Calculated properties

formula  symmetry  case  lab value  theory  remark  calculated band gap [eV]
Au7Co  Fm-3m  -  -  WC  not the ground state  0.00
Ti2Mo2CN  Imm2  -  -  WC  -  0.00
LiGaC4N4  P-43m  -  -  SCAN+rVV10  -  6.67
LaAgBiF  P4/nmm  -  -  HSE06  -  0.30
In2Al4PSb5  Cm  -3.6% biaxial strain in the (001) plane  -  HSE06  -  1.03
AgCuPS4  I-4  -  -  r2SCAN  -  0.00
Y3InS6  Cmc21  on the lattice of Bi3InS6  -  HSE06  -  3.30
ordered ZnSi0.75Ge0.25O3  P-1  at 10 GPa  -  DSH  -  7.01
C4H24Cl2N8NiO8S4  P-1  -  -  revPBE0  -  5.83
C6H12P2O8  P-1  -  -  HSE06+D3  -  3.14
LiAcFeH6  P3m1  -0.5% uniaxial strain along [0001]  -  PBEsol  -  0.56
Cu2MnCl4  I-4  -  -  HSE06  doubtful: two programs disagree under PBEsol  3.14
Pd4In3Sn3  P2/m  -  -  HSE06  -  0.00
Y2OS2  P4/nmm  on the lattice of Bi2OS2  -  rVV10  -  0.27
Cd2PbS3  P-3m1  on the lattice of Mg2PbS3  -  LDA  -  0.25
TiSn3S7Se  R3m  -2% uniaxial strain along [0001]  -  GW (G0W0@HSE06)  -  1.48
SnPb4Se5  R-3m  -  -  HSE06  -  0.55
Ca2CuO3  Immm  at 20 GPa  Ca2CuO3 (Immm) at ambient pressure: band gap 1.7 eV (electron spectroscopy)  PBEsol+U  -  0.00
V2RhNi  P4/mmm  -  -  HISS  -  0.00
ordered Hf0.5Zr0.5Pd3  P4/mmm  -  -  HSE06  -  0.00
Lu2S3  Pnma  +1% uniaxial strain along [001]  unstrained Lu2S3 (R-3c): band gap 3.44 eV (295 K, optical absorption edge)  HSE06  -  1.55
C2HgN2  I-42d  +1.5% shear strain between [110] and [001]  -  DSH  -  8.56
Y2Al3Si2  C2/m  -  -  LDA  -  0.00
TaNbCo5Ni  P4/mmm  -  -  PBEsol+DMFT  -  0.00